Computed values

* zinc(II) selenide (ZnSe): PBE0@PBE calculated band gap 3.2 eV; vs experimental value: band gap 2.7 eV (p-type)
* tetragonal BTO: GGA-PBE lattice constant a 3.996 Å, lattice constant c 4.227 Å, density 5.736 g/cm³, mean distance to the nearest neighbour 2.093 Å; vs experimental value: a = 3.994, c = 4.038 Å (tetragonal perovskite, 298 K), density 6.02 g/cm³ (perovskite)
* 1T-hafnium disulphide in P-3m1, +3% biaxial strain parallel to (0001): PBE+D3(BJ) calculated band gap 1.0 eV; vs experimental value: unstrained HfS2 (1T layered, P-3m1): band gap 2.0 eV
* NaNCO in R3m, [0001] axis strained uniaxially by +0.8%: GGA-PBE volume 15 Å³/atom; vs experimental value: unstrained NaNCO (R3m): volume 13.93 Å³/atom (diffraction)
* RuZr2N3 in P-3m1: AM05 calculated band gap 0.0 eV
* ordered NiTe0.5Se0.5 in P-6m2, lattice parameters set to Cu2TeSe values: HSEsol+SOC calculated band gap 0.0 eV
* AgVP2 in R-3m: vdW-DF-C09 lowest optical phonon at the zone centre (negative if imaginary) -44.93 cm⁻¹
* Mo2SSe2Te in P3m1, +1.6% biaxial strain parallel to (0001): PBE+D3(BJ) energy relative to the unstrained cell 6.484 meV/atom, mean in-plane stress, positive in tension 3.280 GPa